Simulation summary

PET-MAD-S 1.6+D3(BJ) (machine-learned potential) predicts that C<sub>8</sub>H<sub>8</sub>ClNO<sub>6</sub> (P-1) (at a pressure of 6 GPa) has an average volume per atom of 8 Å^3/atom. Experiment gives C8H8ClNO6 (P-1) at ambient pressure a volume of 10.37 Å³/atom (223 K, diffraction).

r2SCAN+D3(BJ) gives C8H12S4 (P-1) an average volume per atom of 11 Å^3/atom.

r²SCAN predicts that Cr<sub>3</sub>C<sub>2</sub> (Cmcm) ((001) plane strained biaxially by +2%) has an average volume per atom of 9 Å^3/atom. When unstrained Cr3C2 (Pnma) is measured, the volume is 9.02 Å³/atom (diffraction).

rVV10 gives C<sub>5</sub>H<sub>7</sub>N<sub>11</sub>O<sub>6</sub> (P-1) (at a pressure of 1 GPa) an average volume per atom of 9 Å^3/atom. In the lab, C5H7N11O6 (P-1) at ambient pressure shows a volume of 9.97 Å³/atom (150 K, diffraction).

SevenNet-l3i5 (machine-learned potential) gives SrCl2 (P63/mmc) an average volume per atom of 26 Å^3/atom. In the lab, SrCl2 (Fm-3m) shows a volume of 28.23 Å³/atom (diffraction).

GGA-PBEsol gives Pt<sub>5</sub>Al<sub>6</sub> (Immm) an average volume per atom of 15 Å^3/atom.

LDA predicts that BaSrCu<sub>2</sub>S<sub>2</sub>F<sub>2</sub> (P4mm) has an average volume per atom of 17 Å^3/atom.

PBEsol+D3(BJ) gives alpha-PbO2-type GeO<sub>2</sub> an average volume per atom of 9 Å^3/atom. In experiments on GeO2 (P42/mnm), the volume is 9.21 Å³/atom (diffraction).

SevenNet-l3i5 (machine-learned potential) predicts that SrIrRhO6 (P-31m) has an average volume per atom of 14 Å^3/atom.

GGA-PBEsol predicts that Eu<sub>2</sub>PtCuAl<sub>4</sub> (Amm2) has an average volume per atom of 20 Å^3/atom.

GGA-PBEsol predicts that Li3MgO (Pm-3m) has an average volume per atom of 14 Å^3/atom.

PET-OMAD-S (machine-learned potential) predicts that In2Ga4AlP7 (R3m) (at 4.5 GPa) has an average volume per atom of 21 Å^3/atom.

EAM (force field) predicts that FePd2 (Pnma) has an average volume per atom of 14 Å^3/atom.

MACE-MPA-0 (machine-learned potential) gives Ge<sub>3</sub>SeTe<sub>2</sub> (P-3m1) an average volume per atom of 25 Å^3/atom.

GGA-PBEsol gives Ca<sub>8</sub>Sn<sub>3</sub>GeP<sub>8</sub> (P1) an average volume per atom of 25 Å^3/atom.

HSE06 predicts that CsRb<sub>2</sub>CoO<sub>4</sub> (I-4m2) has an average volume per atom of 21 Å^3/atom.

rev-vdW-DF2 gives PbBi<sub>2</sub>Te<sub>2</sub>Se<sub>2</sub> (P2/m) (uniaxially strained by +3% along [100]) an average volume per atom of 32 Å^3/atom.

PET-MAD-S 1.6 (machine-learned potential) predicts that Ba2Cu2PAs (P-6m2) has an average volume per atom of 24 Å^3/atom.

SevenNet-0 (machine-learned potential) predicts that WAs<sub>4</sub> (C2/c) (remark: doubtful: it relaxed to a cell whose proportions differ from the given one's by over 8%) has an average volume per atom of 20 Å^3/atom.

PET-OMAD-S+D3(BJ) (machine-learned potential) gives gray As (R-3m) (uniaxially strained by -2% along [1-100]) (remark: doubtful: it relaxed to a cell whose proportions differ from the given one's by over 8%) an average volume per atom of 20 Å^3/atom. As measured, unstrained As (R-3m) has a volume of 21.33 Å³/atom (78 K, diffraction).

GGA-PBEsol predicts that Ga<sub>4</sub>N<sub>2</sub>PAs (P3m1) has an average volume per atom of 16 Å^3/atom.

SOGGA11 gives Ca<sub>4</sub>Mg<sub>4</sub>Si<sub>3</sub>Ge (I4mm) ((001) plane strained biaxially by +1%) an average volume per atom of 26 Å^3/atom.

GGA-PBEsol predicts that Zn<sub>5</sub>S<sub>3</sub>Se<sub>2</sub> (R3m) (uniaxially strained by -0.75% along [0001]) has an average volume per atom of 20 Å^3/atom.

HSE06 predicts that AgZnPS<sub>2</sub>O<sub>2</sub> (C2) has an average volume per atom of 18 Å^3/atom.

r²SCAN gives Ni<sub>2</sub>CrTaO<sub>6</sub> (R3) an average volume per atom of 10 Å^3/atom.

SevenNet-0 (machine-learned potential) gives CrAl8 (I4/mmm) an average volume per atom of 15 Å^3/atom.

HSE06 gives Zr<sub>2</sub>Pt<sub>2</sub>GaBi (I-42d) ((110) plane strained biaxially by +1%) an average volume per atom of 21 Å^3/atom.

vdW-DF-cx gives RuNi<sub>2</sub>Cu<sub>2</sub>Al<sub>5</sub> (P4mm) an average volume per atom of 13 Å^3/atom.

HSE06 gives MgHg2S3 (Cc) (-2.4% uniaxial strain along [010]) an average volume per atom of 25 Å^3/atom.

PET-OMAD-S (machine-learned potential) predicts that HfWMn<sub>4</sub> (F-43m) (uniaxially strained by +1.5% along [111]) has an average volume per atom of 13 Å^3/atom.

SevenNet-0+D3(BJ) (machine-learned potential) predicts that UBi<sub>2</sub>O<sub>6</sub> (P-3m1) has an average volume per atom of 14 Å^3/atom.

r²SCAN predicts that SrTe<sub>3</sub> (P-42<sub>1</sub>m) has an average volume per atom of 34 Å^3/atom.